{"compound": "BaSrPd2P2", "space_group": "P-3m1", "method": "MACE-MPA-0 (machine-learned potential)", "bulk modulus [GPa]": 71}
{"compound": "Cu4ScInAl2Se8", "space_group": "Amm2", "method": "PET-MAD-S 1.6 (machine-learned potential)", "bulk modulus [GPa]": 64}
{"compound": "Ti3ZnN", "space_group": "P6_3/mmc", "method": "PET-OMAD-S (machine-learned potential)", "bulk modulus [GPa]": 136}
{"compound": "SrCa2Al", "space_group": "P4/mmm", "method": "DFT (LDA)", "bulk modulus [GPa]": 26}
{"compound": "Y4Ag3Zn", "space_group": "P4/mmm", "method": "PET-OMat-S (machine-learned potential)", "bulk modulus [GPa]": 63}
{"compound": "Mo5Pt4", "space_group": "I4/mmm", "method": "MEAM (force field)", "bulk modulus [GPa]": 278}
{"compound": "TiRh2Al3", "space_group": "P4/mmm", "method": "PET-OMAD-S (machine-learned potential)", "bulk modulus [GPa]": 151}
{"compound": "Fr3Y2LuS6", "space_group": "C2/m", "method": "DFT (r2SCAN)", "bulk modulus [GPa]": 46}
{"compound": "Hf2Ti2Mn3Ir", "space_group": "Pmmm", "method": "DFT (PBEsol)", "bulk modulus [GPa]": 193}
{"compound": "zircon-type ScVO4", "space_group": "I4_1/amd", "method": "DFT (PBEsol)", "bulk modulus [GPa]": 160, "expt.": "bulk modulus 178 GPa (zircon, 300 K, high-pressure powder XRD)"}
{"compound": "ScNbP", "space_group": "Pnma", "method": "PET-OMat-S (machine-learned potential)", "bulk modulus [GPa]": 139}
{"compound": "Co5Pd2", "space_group": "C2/m", "method": "PET-OMat-S (machine-learned potential)", "bulk modulus [GPa]": 160}